According to RS-DDH, CaCu2SiS4 (space group I-42m) has a calculated bandgap energy of 3.16 eV.

According to mBEEF, La2GaAl2Ge (space group P-6m2) (+0.5% biaxial strain in the (0001) plane) has a calculated bandgap energy of 0.00 eV.

At the hybrid DFT (HSE06) level, tetragonal Ge2Nb2TiY (space group P4mm) (fixed YScNb2Ge2 cell) shows a calculated bandgap energy of 0.00 eV.

At the hybrid DFT (HSE06) level, rhombohedral Pb8SSe3Te4 (space group R-3m) shows a calculated bandgap energy of 0.95 eV.

According to MS-B86bl, CaIrSn (space group P4/nmm) has a calculated bandgap energy of 0.00 eV.

At the DFT (r2SCAN) level, trigonal In2NP (space group P3m1) (under biaxial strain of -1.5% in the (0001) plane) shows a calculated bandgap energy of 0.00 eV.

At the DD-r2SCANH level, rhombohedral Cs4SeTe (space group R-3m) shows a calculated bandgap energy of 3.48 eV.

At the MS-PBEl level, rhombohedral GaInSb2 (space group R3m) shows a calculated bandgap energy of 0.00 eV. When Ga0.5In0.5Sb (alloy, F-43m) is measured, the band gap is 0.43 eV.

At the HISS level, LaVO4 (space group C2/c) (on the lattice of LaNbO4) shows a calculated bandgap energy of 5.21 eV. Measurements on unstrained LaVO4 (monoclinic monazite, P21/c) find a band gap of 3.4 eV (powder, 300 K, diffuse reflectance).

At the HSE06+D3(BJ) level, monoclinic BrCl3Sr4Te2 (space group Cm) shows a calculated bandgap energy of 3.80 eV.

At the DFT (LDA) level, trigonal BaCa2Sb2 (space group P-3m1) shows a calculated bandgap energy of 1.07 eV.

According to hybrid DFT (HSE06), orthorhombic AlGaNSb (space group Pmn2_1) has a calculated bandgap energy of 0.00 eV.

According to DFT (PBEsol), tetragonal Ge5HfN8 (space group I-4) has a calculated bandgap energy of 1.44 eV.

At the DSH level, monoclinic FHK (space group C2/m) shows a calculated bandgap energy of 12.53 eV.

According to DFT (r2SCAN), rhombohedral Al7As3P4 (space group R3) has a calculated bandgap energy of 1.85 eV.

According to TASK, CsKAuP (space group P21/m) (at 2 GPa) has a calculated bandgap energy of 1.48 eV.

At the hybrid DFT (HSE06) level, rhombohedral AsBaH (space group R3m) (fixed BaPH cell) shows a calculated bandgap energy of 1.22 eV.

According to GW (G₀W₀@r2SCAN), Sr2H4SeS3 (space group Cm) (-1% uniaxial strain along [001]) has a calculated bandgap energy of 5.56 eV.

According to MVS, trigonal MgS5SeZn5 (space group P3m1) has a calculated bandgap energy of 2.91 eV.

According to r2SCAN0, AlClI2 (space group P1) has a calculated bandgap energy of 4.35 eV.

According to r2SCAN+D3(BJ), Lu3GaC2F4 (space group Cm) has a calculated bandgap energy of 1.45 eV.

According to DFT (r2SCAN), trigonal Ga6SSe5 (space group P3m1) (under uniaxial strain of +2.4% in the [1-100] direction, other dimensions fixed) has a calculated bandgap energy of 1.23 eV.

According to DFT (PBEsol), RuPdP (space group F-43m) has a calculated bandgap energy of 0.00 eV.

According to DFT (r2SCAN), monoclinic Al4NP3 (space group Cm) has a calculated bandgap energy of 0.93 eV.

According to r2SCAN+D3(BJ)-ATM, rhombohedral C3Ga4 (space group R-3m) (fixed Al4C3 cell) has a calculated bandgap energy of 1.03 eV.

According to DFT (r2SCAN), GaAl2N3 (space group I4/mmm) (at 5 GPa) has a calculated bandgap energy of 3.40 eV. As measured, GaAl2N3 (alloy, P63mc) has a band gap of 4.87 eV (film, optical transmittance and reflectance).

At the hybrid DFT (HSE06) level, orthorhombic C4TaV2W (space group Pmm2) shows a calculated bandgap energy of 0.00 eV.

At the DFT (r2SCAN) level, monoclinic Cu2GeMgSeTe3 (space group Cm) shows a calculated bandgap energy of 0.37 eV.

At the evGW0@PBEsol level, orthorhombic AuCsTe2Zn (space group Cmme) shows a calculated bandgap energy of 2.33 eV.

At the optB88-vdW level, Hf3NbC2N2 (space group Pmm2) shows a calculated bandgap energy of 0.00 eV.

According to hybrid DFT (HSE06), tetragonal Rh2SnTi (space group I4/mmm) has a calculated bandgap energy of 0.00 eV.

At the hybrid DFT (HSE06) level, tetragonal AgCd2Fe (space group P4/mmm) (ε_biax = +3% in the (001) plane, all other strains zero) shows a calculated bandgap energy of 0.00 eV.